DFT (PBE) predicts that MnNiRhSn [No. 216] has a calculated energy band gap of 0.00 eV.

HSE06 hybrid DFT predicts that AgBiP2S6 [P-1] has a calculated energy band gap of 1.92 eV. As measured, it has a band gap of 1.7 eV (powder, 295 K, diffuse reflectance).

DFT (PBE) predicts that GdPd3 [Pm-3m] has a bulk modulus K of 122 GPa.

HSE06 hybrid DFT predicts that Bi₂Si₂O₇ [No. 2] has a calculated energy band gap of 4.84 eV.